DFT-PBE gives A15 PtNb3 a K0 of 206 GPa.
DFT-PBE gives L12 Pt3V a volume of 15.0 Å3/atom. As measured, Pt3V (Pm-3m) has a volume of 14.49 Å³/atom (diffraction).
HSE06@PBE gives a 2D sheet of tungsten sulfide selenide (P-3m1) (3-layer) a computed electronic band gap of 1.38 eV. In the lab, WSeS (P3m1) shows an optical gap of 1.9 eV (film, 1 layer, 0 K, photoluminescence).
DFT (LDA) predicts that the (10-10) face of ordered Mg0.5Zn0.5O (R-3m) (t_film = 3.5 Å) has a surface energy of 2.05 J m⁻².
DFT-PBE predicts that the (0001) surface of trigonal Te (P3221) (9.9 Å film) has a work function φ of 4.48 eV. Experiment gives Te (hexagonal, P3121) a work function of 4.95 eV.
DFT-PBEsol predicts that C substituting for Si (next to 2 Ni, 4 Pd and 4 Si) in PdNiSi2 (Pmm2) (12.5% C) has a density of states within about 0.4 eV of the Fermi energy of 0.315 states/eV per atom.
DFT-PBEsol predicts that ZnKCs5Se4 (Cc) has an effective mass of electrons of 0.26 m_e.
PW91 predicts that the (11-20) surface of Cd5S4Se (R3m) (4.2 Å film) has an E_vac − E_CBM of 3.51 eV.